First-principles data

compound; space group; case; method; remark; atomic volume [Å3/atom]; lab value
rhombohedral Y2Zr2Rh3; R-3m, no. 166; +0.5% biaxial strain in the (0001) plane; r2SCAN; -; 21.4; -
cubic MnCo2Ge; Fm-3m, no. 225; -; HSE06; -; 11.7; -
rhombohedral CuInSn; R3m, no. 160; -; PBEsol; -; 20.9; -
Li2CuSbS4; Pc; +2% biaxial strain in the (001) plane; PBEsol; -; 21.2; -
tetragonal LuGa3; I4/mmm, no. 139; -; PBEsol; -; 18.3; LuGa3 (Pm-3m): volume 18.11 Å³/atom (diffraction)
orthorhombic CO2 (carbon dioxide); Pbcn, no. 60; at 3 GPa; r2SCAN+rVV10; -; 11.4; CO2 (Pa-3) at ambient pressure: volume 14.82 Å³/atom (150 K, diffraction)
tetragonal Hf3Fe2Ni; I4/mmm, no. 139; -; r2SCAN; -; 15.4; -
rhombohedral Ga7As6Sb; R3m, no. 160; +3% biaxial strain in the (0001) plane; PBEsol; -; 24.6; -
Ca3MgO; Pm-3m; -; MACE-MPA-0 (machine-learned potential); -; 25.0; -
orthorhombic NiSi (nickel monosilicide); Pmmn, no. 59; -; MS-B86bl; -; 11.4; NiSi (Pnma): volume 12.09 Å³/atom (diffraction)
cubic TiCu5; F-43m, no. 216; -; PET-OMAD-S (machine-learned potential); -; 12.3; -
trigonal WPdTe3Se; P3m1, no. 156; -; PBEsol; -; 23.6; -
monoclinic BaSnTi2O6; Cm, no. 8; -; MACE-MPA-0 (machine-learned potential); -; 13.5; -
monoclinic Pd2PtCd2O8; C2/m, no. 12; -; PBEsol; -; 12.5; -
orthorhombic Mg4SSe2Te; C222, no. 21; +1.6% uniaxial strain along [001]; r2SCAN; -; 27.0; -
Ta4AuC2As; P-6m2; -1.6% biaxial strain in the (0001) plane; PBEsol; -; 14.1; -
Cu2RhF6; R-3; -; r2SCAN+D3(BJ); -; 13.2; -
cubic NaBa2O6At; Fm-3m, no. 225; -2.4% uniaxial strain along [001]; r2SCAN; -; 15.1; -
Tl4HClBr2; P2/m; -; vdW-DF-C09; -; 30.6; -
monoclinic SnSi3C2Ge2; Cm, no. 8; -; WC; -; 16.3; -
monoclinic PbPtO4; P2/m, no. 10; -; r2SCAN; -; 12.4; -
tetragonal Ca3Cr2O7; I4/mmm, no. 139; -; CHGNet 0.3.0 (machine-learned potential); not the ground state; 11.8; -
tetragonal ZrNbMo2Cr4C4; I4mm, no. 107; at 7.5 GPa; HSE06; -; 11.0; -
BaCuPS4; I-4; +1.5% biaxial strain in the (001) plane; r2SCAN; -; 26.2; -